Calculations on Sc2SbS (R3m) with mBEEF yield a density of states within about 0.2 eV of the Fermi energy of 0.629 states/eV per atom and a Fermi-surface average of vF of 2.955 10⁵ m/s. With optB88-vdW, we obtain for HfZr4Cu (P4/mmm) a density of states within about 0.2 eV of the Fermi energy of 1.222 states/eV per atom. Calculations on VWRhAu (Pmmm) with HSE12 yield a density of states within about 0.2 eV of the Fermi energy of 0.414 states/eV per atom, a Fermi-surface average of vF of 5.659 10⁵ m/s, a GH of 135.3 GPa, an E_VRH of 348.2 GPa, a Poisson's ratio (Voigt–Reuss–Hill average) of 0.286 and a longitudinal wave velocity of the polycrystalline aggregate of 5.440 km/s. With r2SCAN+SOC, we obtain for YZn3Al2 (P6/mmm) a density of states within about 0.2 eV of the Fermi energy of 0.472 states/eV per atom. With HSE06, we obtain for TiPdRhGa (I-4m2) a density of states within about 0.2 eV of the Fermi energy of 0.138 states/eV per atom. Calculations on W3Rh5 (Amm2) (pressurized to 1.5 GPa) with v2-sregTM yield a density of states within about 0.2 eV of the Fermi energy of 0.796 states/eV per atom. Calculations on In3AlNAs3 (Cm) with HSEsol yield a density of states within about 0.2 eV of the Fermi energy of 0.035 states/eV per atom. With PBEsol, we obtain for VNb3 (P4/mmm) a density of states within about 0.2 eV of the Fermi energy of 1.640 states/eV per atom, a Fermi-surface average of vF of 4.137 10⁵ m/s, an intraband plasma frequency ωp (isotropic average) of 8.113 eV, a bare in-plane plasma frequency ωp,ab of 8.058 eV, a Drude plasma energy ħω_p along the c axis of 8.222 eV and a (ρλ)_avg over directions of 4.040 10⁻¹⁶ Ω m². With PBEsol, we obtain for ScRu2GeP (I4mm) (constrained to the LaRu2GeP lattice) a density of states within about 0.2 eV of the Fermi energy of 0.427 states/eV per atom. With LDA, we obtain for Mo3In (P4/mmm) (constrained to the Ta3In lattice) a density of states within about 0.2 eV of the Fermi energy of 0.680 states/eV per atom and a Fermi-surface average of vF of 3.045 10⁵ m/s. With PBEsol, we obtain for Cu2MnSnSSe3 (Cm) a density of states within about 0.2 eV of the Fermi energy of 0.200 states/eV per atom, a spin polarization around the Fermi energy of 15.35 % and a highest spin magnetic moment among all atomic sites of 3.926 Bohr magnetons. Calculations on L12 PtPd3 with BEEF-vdW yield a density of states within about 0.2 eV of the Fermi energy of 2.155 states/eV per atom, a Fermi-surface average of vF of 2.425 10⁵ m/s, an intraband plasma frequency ωp (isotropic average) of 6.531 eV and a (ρλ)_avg over directions of 4.614 10⁻¹⁶ Ω m². Calculations on YPtAuAg (I-4m2) (-0.5% uniaxial strain along [001]) with LDA yield a density of states within about 0.2 eV of the Fermi energy of 0.344 states/eV per atom, a Fermi-surface average of vF of 5.861 10⁵ m/s, a ΔE vs. the undeformed cell of 0.218 meV atom⁻¹ and a stress along the uniaxial loading direction (positive for tension) of -0.641 GPa. With PBEsol, we obtain for MnCu4In (F-43m) (+3% uniaxial strain along [110]) a density of states within about 0.2 eV of the Fermi energy of 0.304 states/eV per atom, a spin polarization around the Fermi energy of 38.25 %, a highest spin magnetic moment among all atomic sites of 3.947 Bohr magnetons, a ΔE vs. the undeformed cell of 4.862 meV atom⁻¹ and a stress along the uniaxial loading direction (positive for tension) of 3.920 GPa. When unstrained MnCu4In (P63mc) is measured, the ordered moment is 4.5 μB (for Mn, at 22 K, by neutron diffraction). Calculations on TaWSe3Te (P3m1) (strained +3% in shear between [0001] and [1-100]) with r2SCAN+rVV10 yield a density of states within about 0.2 eV of the Fermi energy of 0.493 states/eV per atom. With r²SCAN, we obtain for ScPtCu (I4mm) a density of states within about 0.2 eV of the Fermi energy of 0.497 states/eV per atom, a Fermi-surface average of vF of 4.585 10⁵ m/s, an intraband plasma frequency ωp (isotropic average) of 4.534 eV, a bare in-plane plasma frequency ωp,ab of 4.380 eV, a Drude plasma energy ħω_p along the c axis of 4.826 eV and a (ρλ)_avg over directions of 12.50 10⁻¹⁶ Ω m². With HSE06, we obtain for TaPd (P4/nmm) ((001) in-plane biaxial strain of +3%) a density of states within about 0.2 eV of the Fermi energy of 0.358 states/eV per atom, a Fermi-surface average of vF of 6.052 10⁵ m/s, a ΔE vs. the undeformed cell of 27.87 meV atom⁻¹ and an average in-plane stress (σxx + σyy)/2 (tensile > 0) of 8.991 GPa. With r²SCAN, we obtain for Sc2AsN (P4/mmm) a density of states within about 0.2 eV of the Fermi energy of 0.059 states/eV per atom. Calculations on BaCuPF (P4/nmm) with r2SCAN+rVV10 yield a density of states within about 0.2 eV of the Fermi energy of 0.333 states/eV per atom. With PBEsol, we obtain for MnCoNi4 (Pmm2) (pressurized to 20 GPa) a density of states within about 0.2 eV of the Fermi energy of 1.355 states/eV per atom, a spin polarization around the Fermi energy of -4.04 % and a highest spin magnetic moment among all atomic sites of 1.480 Bohr magnetons. Calculations on LaAu2Zn3 (P6/mmm) (constrained to the LaRh2Zn3 lattice) with HSE06 yield a density of states within about 0.2 eV of the Fermi energy of 0.448 states/eV per atom. Calculations on Sc2AlC MAX phase with r²SCAN yield a density of states within about 0.2 eV of the Fermi energy of 0.509 states/eV per atom. Calculations on CoPd5 (P-62m) ((10-10)-plane biaxial strain: +2.25%, cell clamped out of plane) with MS-B86bl (remark: doubtful: the cells may be in different spin or electronic states, so their differences needn't come from the stated change) yield a density of states within about 0.2 eV of the Fermi energy of 1.147 states/eV per atom, a spin polarization around the Fermi energy of -63.05 % and a highest spin magnetic moment among all atomic sites of 2.372 Bohr magnetons. Calculations on La3GaO (P4/mmm) with vdW-DF-cx yield a density of states within about 0.2 eV of the Fermi energy of 0.937 states/eV per atom. With r²SCAN, we obtain for In2CO (R-3m) a density of states within about 0.2 eV of the Fermi energy of 0.096 states/eV per atom. Calculations on HfAlC2 (P4/mmm) with MS0 yield a density of states within about 0.2 eV of the Fermi energy of 0.567 states/eV per atom and a Fermi-surface average of vF of 4.658 10⁵ m/s. With PBEsol, we obtain for Mn2RhB2 (Cmmm) (+1.5% shear strain between [010] and [001]) a density of states within about 0.2 eV of the Fermi energy of 0.786 states/eV per atom, a spin polarization around the Fermi energy of 23.17 %, a highest spin magnetic moment among all atomic sites of 1.720 Bohr magnetons, a ΔE vs. the undeformed cell of 1.041 meV atom⁻¹ and a shearing stress of 2.397 GPa. Calculations on RhCuAl2 (P63mc) with HSE12s yield a density of states within about 0.2 eV of the Fermi energy of 0.338 states/eV per atom. With LDA, we obtain for LaPdMnGe2 (I-4m2) ((110) in-plane biaxial strain of +1%) a density of states within about 0.2 eV of the Fermi energy of 0.583 states/eV per atom, a spin polarization around the Fermi energy of -3.95 % and a highest spin magnetic moment among all atomic sites of 3.337 Bohr magnetons. With HSE12s, we obtain for Hf4Cr (I4/m) a density of states within about 0.2 eV of the Fermi energy of 0.663 states/eV per atom. With r2SCAN+SOC, we obtain for LaPtGe3 (I4mm) (+3% [001] uniaxial strain, lateral dimensions fixed) a density of states within about 0.2 eV of the Fermi energy of 0.254 states/eV per atom, a ΔE vs. the undeformed cell of 8.616 meV atom⁻¹ and a stress along the uniaxial loading direction (positive for tension) of 4.403 GPa. Calculations on HgInPTe (R3m) with r²SCAN yield a density of states within about 0.2 eV of the Fermi energy of 0.027 states/eV per atom.